Computed values

When Ru3Pt2PdNi6 (Pmm2) is calculated with HSE, the calculated energy gap is 0.00 eV.
We ran SevenNet-l3i5+D3(BJ) (machine-learned potential) on Ge2S3H2 (R-3) (-0.75% biaxial strain in the (0001) plane) (remark: doubtful: it relaxed to a cell whose proportions differ from the given one's by over 8%) and found that its energy relative to the unstrained structure is 0.156 meV per atom and its mean in-plane stress σ∥ (positive = tensile) is -0.166 GPa.
When Sr2PbO4 (I4/mmm) is calculated with r²SCAN, the cell volume per atom is 16.3 Å³/atom. When Sr2PbO4 (Pbam) is measured, the volume is 15.47 Å³/atom (diffraction).
We ran HSE12s on cubic strontium indium oxide Sr6In2O (Fm-3m, #225) (-1% strain applied along the [111] axis) and found that its cell volume per atom is 34.0 Å³/atom.
When trigonal tantalum niobium chromium carbide Ta3Nb2CrC6 (P3m1, #156) is calculated with PET-OMat-S (machine-learned potential), the cell volume per atom is 10.9 Å³/atom.
We ran MS1 on orthorhombic Sc-Pt-Au-Cu compound ScPtAuCu (Pmmm, #47) (ε_biax = +0.75% in the (001) plane) and found that its cell volume per atom is 15.7 Å³/atom.
We ran PET-MAD-S 1.6 (machine-learned potential) on IrCuMgGa (I-4m2) and found that its lowest zone-center optical phonon frequency (negative if imaginary) is 112.6 cm-1.
We ran MACE-MPA-0 (machine-learned potential) on orthorhombic V-Cr-Mn compound V5CrMn6 (Immm, #71) and found that its isotropic shear modulus μ (Hill approximation) is 95.69 GPa, its Hill-averaged Young's modulus is 251.0 GPa, its Poisson's ratio (Hill) is 0.312, its longitudinal wave speed cL in a polycrystal is 6.861 km/s, its transverse acoustic velocity vT in polycrystalline form is 3.589 km/s and its Debye temperature ΘD from the average sound velocity is 524.2 K.
When monoclinic TiVSe3Te (Pm, #6) is calculated with rev-vdW-DF2, the cell volume per atom is 22.0 Å³/atom.
When tetragonal ordered Hf1.5Ti1.5Ru2Ir (P4/mmm, #123) is calculated with r2SCAN+rVV10, the cell volume per atom is 15.7 Å³/atom.
When triclinic C9H5N (P-1, #2) (ε_biax = +3% in the (010) plane) is calculated with optB88-vdW (remark: doubtful: the cell may not be fully relaxed), the calculated energy gap is 2.87 eV.
When Cs3Rb2CuSbAs (R3m) is calculated with r²SCAN, the E_f is -0.47 eV per atom.
When triclinic ordered Si0.5Ge1.5N2O (P1, #1) (ε_biax = +3% in the (001) plane) is calculated with G0W0+BSE, the index of refraction n at a wavelength of 589 nm accounting for electron-hole attraction is 1.915.
We ran GGA-PBEsol on tetragonal Lu-Ir-In compound Lu5IrIn4 (P4/mmm, #123) and found that its cell volume per atom is 22.9 Å³/atom.
When monoclinic Y6SiC2I6 (C2/m, #12) is calculated with r2SCAN+D3(BJ), the a is 6.882 Å, the b-axis lattice constant is 11.92 Å, the cell length c is 10.76 Å, the volumetric mass density is 5.189 g cm⁻³, the average nearest-neighbor distance is 2.791 Å and the β (conventional cell) is 102.3 deg.
We ran LDA on orthorhombic scandium tungsten boride ScWB2 (Amm2, #38) and found that its average DOS within approximately ±0.2 eV of the Fermi level is 0.350 states/eV per atom.
We ran HSE on orthorhombic calcium nitride CaN6 (Fddd, #70) and found that its a is 5.935 Å, its b-axis lattice constant is 11.10 Å, its cell length c is 11.45 Å, its volumetric mass density is 2.187 g cm⁻³, its average nearest-neighbor distance is 1.367 Å and its distance from calcium to the closest atom in its first coordination shell is 2.556 Å. Experimentally, it has a = 5.954, b = 11.036, c = 11.331 Å (single crystal, single-crystal X-ray diffraction, on the paper's own axes) and a density of 2.2 g/cm³.
When monoclinic Ti-Co-Pd-Pt compound Ti8Co6PdPt (P2/m, #10) is calculated with AM05, the average DOS within approximately ±0.4 eV of the Fermi level is 1.337 states/eV per atom, the spin polarization P close to the Fermi level is 1.59 % and the maximum site-projected spin moment is 0.731 μB.
We ran PBEsol+DMFT on D03 Fe3Si and found that its largest long-lived d-shell local moment in the paramagnetic state is 2.298 μB and its largest instantaneous d-electron local moment is 2.577 μB.
When B2 MnNi (-2% strain applied along the [001] axis) is calculated with MEAM (force field), the cell volume per atom is 11.7 Å³/atom. In the lab, unstrained MnNi (Pm-3m) shows a volume of 13.23 Å³/atom (diffraction).
We ran v2-sregTM on orthorhombic magnesium aluminum telluride MgAl2Te4 (Ama2, #40) and found that its harmonic average of the effective mass of holes over crystal directions is 0.650 m_0.
We ran GGA-PBEsol on rhombohedral SnSi8C (R3m, #160) and found that its average DOS within approximately ±0.2 eV of the Fermi level is 0.108 states/eV per atom, its isotropic shear modulus μ (Hill approximation) is 43.44 GPa, its Hill-averaged Young's modulus is 112.0 GPa, its elastic stiffness coefficient c11 is 132.9 GPa, its elastic stiffness coefficient c12 is 60.94 GPa and its elastic stiffness coefficient c13 is 53.27 GPa.
When tetragonal titanium niobium telluride TiNbTe (P4/nmm, #129) is calculated with LDA (remark: doubtful: it includes the strain energy of another functional's geometry), the E_f is -0.45 eV per atom.
We ran GGA-PBEsol on trigonal SiC (P3m1, #156) (ε_biax = -1% in the (11-20) plane) and found that its harmonic average of the effective mass of holes over crystal directions is 0.578 m_0, its energy relative to the unstrained structure is 3.637 meV per atom and its mean in-plane stress σ∥ (positive = tensile) is -5.683 GPa. Measurements on unstrained SiC (alpha, wurtzite, P63mc) find a hole mass of 1 m_e (300 K).